DFT results

Formula; Symmetry; Case; Method; Atomic volume [Å³/atom]; experiment
Zn₂Sn₂P₃As; C2, No. 5; +1% (010) biaxial strain; GGA-PBEsol; 23; -
aluminum trihydride (AlH₃); R-3c, No. 167; external pressure of 1.5 GPa; r²SCAN; 8; AlH3 (Pnnm) at ambient pressure: volume 9.52 Å³/atom (293 K, diffraction)